Calculated properties

rVV10 predicts that monoclinic C$_2$H$_7$NS (space group Cc) (at 1.5 GPa) has an atomic volume of 8.7 Å^3/atom. Experiment gives C2H7NS (Cc) at ambient pressure a volume of 9.54 Å³/atom (193 K, diffraction).
EAM (force field) predicts that PtAu3Pd3Al (space group C2/c) has an atomic volume of 15.7 Å^3/atom.